Calculated properties

With DFT (r2SCAN), we obtain for Zr2NiAs (space group P21/m) a r.m.s. band velocity at the Fermi level of 0.32 ×10⁶ m/s, a logarithmic average phonon frequency ω_log of 18 meV, an α²F(ω)/ω-weighted RMS phonon energy of 19 meV, an Eliashberg function moment 2∫ω α²F(ω) dω of 130 meV², a λ-weighted median phonon energy of 18 meV and an energy of the highest-frequency phonon mode of 32 meV.
With r2SCAN + spin-orbit coupling, we obtain for AgAuTe (space group C2/m, No. 12) (remark: The undoped crystal's own electrons and holes change the coefficient by 10 μV/K or more up to 10²¹ per cm³ at 300 K, up to 10²¹ at 600 K and up to 10²¹ at 900 K, and the second set's often at heavier doping and lower temperature too. Those values hang on the overlap, and on giving electrons and holes the same relaxation time. r2SCAN can close a real gap. HSE06 gives these bands no gap) a relaxation-time-normalized electrical conductivity of the undoped crystal at 300 K of 83 ×10¹⁸ per Ω m s, a relaxation-time-normalized electrical conductivity of the undoped crystal at 600 K of 84 ×10¹⁸ per Ω m s and a relaxation-time-normalized electrical conductivity of the undoped crystal at 900 K of 87 ×10¹⁸ per Ω m s.
Calculations on VSbO4 (space group P21/c, No. 14) (at 600 K) with DFT (r2SCAN) yield a median mean free path (MFP) of heat-conducting phonons of 32 nm, a median group velocity vg of the heat carriers of 4.1 km s⁻¹ and a median relaxation time τ of the heat carriers of 6.9 ps.
Calculations on conduction electrons in Cu2O (space group Fd-3m, No. 227) with HSE06 + spin-orbit coupling yield a thermoelectric power (TEP) at 600 K with doping of 1e+18 per cubic centimetre of -584 μV/K, a thermoelectric power (TEP) at 600 K with doping of 1e+19 per cubic centimetre of -386 μV/K, a thermoelectric power (TEP) at 600 K with doping of 1e+20 per cubic centimetre of -197 μV/K and a thermoelectric power (TEP) at 600 K with doping of 1e+21 per cubic centimetre of -59 μV/K.
With DFT (r2SCAN), we obtain for Ba3La4O9 (space group R3, No. 146) (remark: signs depend on the cell's orientation) a linear EO (Pockels) coefficient r11 of 3.61 pm/V, a linear EO (Pockels) coefficient r33 of -2.70 pm/V, a linear EO (Pockels) coefficient r22 of 1.35 pm/V, a linear EO (Pockels) coefficient r13 of -0.83 pm/V, a linear EO (Pockels) coefficient r51 of -0.40 pm/V and a linear EO (Pockels) coefficient r41 of 0.10 pm/V.
With HSE06 + spin-orbit coupling, we obtain for electrons in Ca2SnTe3 (space group Immm) a peak relaxation-time-normalized power factor at 300 K of 32 ×10¹⁰ W/(m K² s), a peak relaxation-time-normalized power factor at 600 K of 82 ×10¹⁰ W/(m K² s) and a peak relaxation-time-normalized power factor at 900 K of 120 ×10¹⁰ W/(m K² s).
With DFT (r2SCAN), we obtain for Na2CuP (space group Cmcm) (at 300 K) a lattice contribution to the thermal conductivity parallel to a of 2.8 W m-1 K-1, a b-axis lattice thermal conductivity of 2.5 W m-1 K-1 and a lattice thermal conductivity along [001] of 3.9 W m-1 K-1.
Calculations on conduction electrons in TlAsF6 (space group R-3, No. 148) with HSE06 + spin-orbit coupling yield a peak relaxation-time-normalized power factor at 300 K of 12 ×10¹⁰ W/(m K² s), a peak relaxation-time-normalized power factor at 600 K of 31 ×10¹⁰ W/(m K² s) and a peak relaxation-time-normalized power factor at 900 K of 50 ×10¹⁰ W/(m K² s).
Calculations on Cr4OF11 (space group P1, No. 1) with r2SCAN+U and HSE06 yield a maximum polar-mode LO frequency ωLO of 706 cm-1.
With DFT (r2SCAN), we obtain for Li7VN4 (space group P42/nmc, No. 137) a closest V–N contact distance of 1.83 angstrom and a closest Li–N contact distance of 2.05 angstrom.
Calculations on BaMoSbO6 (space group P312, No. 149) with r2SCAN+U and HSE06 yield a total (electronic + ionic) dielectric constant of 12.4.
With DFT (r2SCAN), we obtain for zircon-type TaBO4 an optical permittivity ε_opt of 4.78, an ionic contribution to the dielectric constant of 9.56, a refraction index of 2.19, a birefringence of 0.005, an optical reflectivity at photon energies below Eg of 0.139 and a clamped-ion polarisability of 7.06 Å³ per formula unit.
Calculations on ZrSiS (space group P4/nmm, No. 129) with DFT (r2SCAN) yield a room-temperature resistivity of 19.0 μΩ-cm. In the lab, it shows a resistivity of 15 μΩ cm (tetragonal layered, single crystal, in the basal plane, 300 K, electrical transport).
With r2SCAN + spin-orbit coupling, we obtain for positive charge carriers (holes) in Pd3PtS4 (space group P42/m, No. 84) (remark: The undoped crystal's own electrons and holes change the coefficient by 10 μV/K or more up to 10¹⁹ per cm³ at 300 K, up to 10²⁰ at 600 K and up to 10²⁰ at 900 K, and the second set's often at heavier doping and lower temperature too. Those values, of which some even have their sign reversed, hang on the gap, and on giving electrons and holes the same relaxation time. r2SCAN usually makes a gap too narrow. HSE06 gives these bands a gap of 0.76 eV) a peak relaxation-time-normalized power factor at 300 K of 14 ×10¹⁰ W/(m K² s), a peak relaxation-time-normalized power factor at 600 K of 23 ×10¹⁰ W/(m K² s) and a peak relaxation-time-normalized power factor at 900 K of 23 ×10¹⁰ W/(m K² s).
With DFT (r2SCAN), we obtain for BaPd(PO4)2 (space group C2/m, No. 12) a total (electronic + ionic) dielectric constant of 9.9.
Calculations on ordered CdTe0.75Se0.25 (space group R3m, No. 160) with r2SCAN + spin-orbit coupling (remark: The undoped crystal's own electrons and holes change the coefficient by 10 μV/K or more up to 10¹⁹ per cm³ at 900 K, and the second set's often at heavier doping and lower temperature too. Those values hang on the gap, and on giving electrons and holes the same relaxation time. r2SCAN usually makes a gap too narrow. HSE06 gives these bands a gap of 0.91 eV) yield a Seebeck tensor component Saa at 300 K without doping of -369 μV/K, a Seebeck tensor component Saa at 600 K without doping of -246 μV/K, a Seebeck tensor component Saa at 900 K without doping of -189 μV/K, an intrinsic Seebeck coefficient along the c axis at 300 K of -997 μV/K, an intrinsic Seebeck coefficient along the c axis at 600 K of -534 μV/K and an intrinsic Seebeck coefficient along the c axis at 900 K of -365 μV/K.